DFT results

We ran PBEsol on ordered Mg0.2Zn0.8S0.6Se0.4 [I-4m2] and found that its CBM effective mass is 0.15 m0.
As measured, TaS2 (P63/mmc) has a volume of 19.18 Å³/atom (diffraction). We ran r²SCAN+D3(BJ)-ATM on 2H-TaS2 [P63/mmc] and found that its mean atomic volume is 19 Å³ per atom.